- Mg3SSeTe (space group P3m1, trigonal): HSE calculated lowest direct band-gap energy E_dir 2.258 eV
- A15 triniobium aluminide: CHGNet 0.3.0 (machine-learned potential) average volume per atom 17.7 Å³ per atom
- fluorite calcium difluoride: HSE calculated Eg 9.43 eV; vs lab value: band gap = 12.2 eV
- Fe2Co3Ag3 (space group P4mm), +1.2% uniaxial strain along [100]: EAM (force field) average volume per atom 13.8 Å³ per atom
- ordered Mg0.5Cd0.5Al0.5Ga1.5O4 (space group R3m, rhombohedral): SevenNet-l3i5 (machine-learned potential) formation enthalpy -2.07 eV/atom
- HfSiC2 (space group R3m), +1.5% biaxial strain in the (0001) plane: PET-OMat-S (machine-learned potential) average volume per atom 13.6 Å³ per atom
- L21 Ru2FeSn: rev-vdW-DF2 Debye temperature from elastic constants 398.1 K
- ordered SrHf0.5Ti0.5O3 (space group Pmm2, orthorhombic): GGA-PBE (remark: doubtful) me* 1.28 m_e
- lithium chloride (space group P63mc, hexagonal): PET-OMat-S (machine-learned potential) (remark: without LO-TO splitting) highest-frequency Γ mode without LO–TO splitting 369 cm⁻¹; vs lab value: LiCl (Fm-3m): highest zone-centre phonon = 201 cm⁻¹ (film, far-infrared transmission)
- ordered AlSe0.75S0.25 (space group Cm, monoclinic), in the unit cell of Ga4Se3S: rev-vdW-DF2 harmonic mean of the directional hole effective masses 0.408 m_e
- PdNiSi2 (space group P21/m, monoclinic), under biaxial strain of +1.5% in the (001) plane: PW91 average volume per atom 14.0 Å³ per atom
- CuZr (space group Cmcm, orthorhombic), under biaxial strain of +3% in the (100) plane: PET-OMat-S (machine-learned potential) average volume per atom 18.0 Å³ per atom
- GeBi2Te4, sheet: rev-vdW-DF2 (remark: doubtful) ionization potential 4.84 eV
- TiTaCoAl3 (space group Amm2, orthorhombic): rSCAN D(E) averaged from about 0.2 eV below to about 0.2 eV above EF 0.402 states/eV per atom
- Ga6NP3Sb2 (space group P3m1, trigonal): MACE-MPA-0 (machine-learned potential) (remark: without LO-TO splitting) highest-frequency Γ mode without LO–TO splitting 525 cm⁻¹
- Hg2SO4 (space group P2/c), -3% biaxial strain in the (001) plane: rev-vdW-DF2 average volume per atom 16.7 Å³ per atom; vs lab value: unstrained Hg2SO4 (P2/c): volume = 16.59 Å³/atom (295 K, diffraction)
- tin(IV) nitride (space group I-43d, cubic): PET-OMat-S (machine-learned potential) K0 90 GPa; vs lab value: Sn3N4 (Fd-3m): bulk modulus = 158 GPa (powder, high-pressure X-ray diffraction in argon)
- K2Mn9O19 (space group C2/m, monoclinic): r²SCAN magnetization M 0.90 Bohr magnetons per atom
- T′-La2CuO4 (space group I4/mmm), +3.6% uniaxial strain along [110], other dimensions held: GGA-PBEsol E(ε) − E(0) 15.19 meV per atom
- Zn3Bi2S2Cl8 (space group C2/m, monoclinic): GGA-PBEsol lattice parameter a 12.36 Å, unit-cell edge length b 7.188 Å, unit cell dimension c 8.983 Å, mass per unit volume 4.542 g/cm^3, nearest-neighbor distance averaged over all atoms 2.541 Å, β (conventional cell) 118.2 deg
- LaAlO3 (space group I4/mcm): GGA-PBE (remark: doubtful) double refraction (ne − no) 0.035
- titanium monocarbide (space group Fm-3m, cubic), in the unit cell of HfC: LDA D(E) averaged from about 0.2 eV below to about 0.2 eV above EF 0.183 states/eV per atom, avg. Fermi velocity vF 5.132 10⁵ m/s
- ordered MgSn0.5Si0.5O3 (space group R3, rhombohedral), under biaxial strain of +3% in the (0001) plane: GGA-PBE lowest zone-center optical phonon frequency (negative if imaginary) 176.8 cm⁻¹, orientationally averaged electronic relative permittivity εr,∞ 3.734, long-wavelength refractive index n∞ averaged over polarisation directions 1.932, double refraction (ne − no) -0.139
- PtNiGe3 (space group P3m1, trigonal): GGA-PBEsol average volume per atom 16.1 Å³ per atom